Simulation summary

1. tetragonal SrRhAl6 in P4/mmm: MS-PBEl calculated band-gap energy 0.0 eV
2. orthorhombic ordered RbAuSe0.5Te0.25S0.25 in Imm2, at 2 GPa: PBEsol calculated band-gap energy 1.6 eV
3. monoclinic ordered Cs0.4Rb0.6H in C2/m: DD-r2SCANH calculated band-gap energy 5.3 eV
4. In2GaAl3As4Sb2 in Cm: HISS+SOC calculated band-gap energy 0.6 eV
5. SiPtO4 in Cmmm: r2SCAN (remark: doubtful) calculated band-gap energy 0.4 eV
6. rhombohedral CaPbSe2 in R-3m: RS-DDH calculated band-gap energy 2.0 eV
7. monoclinic AuBO2 in Cc, on the lattice of AgBO2: HSE06 calculated band-gap energy 1.7 eV
8. tetragonal PtCd3 in P4/mmm: HSE06 calculated band-gap energy 0.0 eV
9. Pt2Te2ClF3 in P1: HSE06 calculated band-gap energy 2.2 eV
10. tetragonal Li2TlPO4 in I-42m, -1% uniaxial strain along [100]: PBEsol calculated band-gap energy 3.3 eV
11. hexagonal NaBrF2 in P63/mmc, -1.5% uniaxial strain along [0001], other dimensions held: LDA calculated band-gap energy 1.4 eV
12. trigonal CdZrSeO6 in P312, on the lattice of CdTiSeO6: evGW0@r2SCAN calculated band-gap energy 4.1 eV
13. chalcopyrite AgGaSe2 in I-42d: optB86b-vdW calculated band-gap energy 0.2 eV; vs lab value: band gap 1.83 eV (chalcopyrite, 300 K)
14. orthorhombic HfNi5 in Cmmm, -3% biaxial strain in the (100) plane: r2SCAN+SOC calculated band-gap energy 0.0 eV
15. NbW2 in Cmme: HSE03+SOC calculated band-gap energy 0.0 eV
16. NiCN2 in R-3m: HSE06 (remark: doubtful: two programs disagree under PBEsol) calculated band-gap energy 3.1 eV
17. tetragonal ordered CsBa0.5Sr0.5Cl3 in P4/m: ωB97X calculated band-gap energy 10.7 eV
18. monoclinic GeSi2C3 in Cm, -1% biaxial strain in the (001) plane: HSE06 calculated band-gap energy 0.9 eV
19. CaMgZn2In in I-4m2, on the lattice of CaMgZn2Al: HSE03 calculated band-gap energy 0.0 eV
20. V3Al in Cmmm: HSE06 calculated band-gap energy 0.0 eV; vs lab value: V3Al (A15, Pm-3n): band gap 0 eV (a metal, no gap)
21. tetragonal ordered Hf0.5Zr0.5Au in P4mm: HSE06 calculated band-gap energy 0.0 eV
22. trigonal Pd3Ge2 in P-3m1: HSE06 calculated band-gap energy 0.0 eV
23. monoclinic K2YBiS4 in P2/m: evGW0@PBEsol calculated band-gap energy 3.2 eV
24. hexagonal CaAuSb in P63mc, +2.4% uniaxial strain along [1-100]: HSE06 calculated band-gap energy 0.0 eV
25. rhombohedral ordered BaSe0.5Te0.5 in R-3m: r2SCAN0 calculated band-gap energy 3.4 eV
26. orthorhombic VMoPt4 in Pmmm: r2SCAN+rVV10 calculated band-gap energy 0.0 eV
27. monoclinic Cs2Na3LiF6 in C2: PBEsol+D3(BJ) calculated band-gap energy 6.0 eV
28. monoclinic MgSiAs2 in Cm: B3PW91 calculated band-gap energy 1.1 eV; vs lab value: MgSiAs2 (I-42d): band gap 1.83 eV
29. orthorhombic SnSSe in I212121, on the lattice of GeSSe: HSE06 calculated band-gap energy 2.4 eV; vs lab value: SnSSe (alloy, P-3m1): band gap 1.59 eV (nanostructure, diffuse reflectance)
30. hexagonal CaAlSbO in P63mc: N12-SX calculated band-gap energy 1.9 eV
31. rhombohedral ordered Mg0.2Cd0.2Zn0.6S in R3m, -2% uniaxial strain along [1-100]: r2SCANh calculated band-gap energy 2.8 eV
32. rutile SnO2, +2.4% uniaxial strain along [001]: r2SCAN calculated band-gap energy 1.6 eV; vs lab value: unstrained SnO2 (P42/mnm): band gap 3.5 eV (approximate)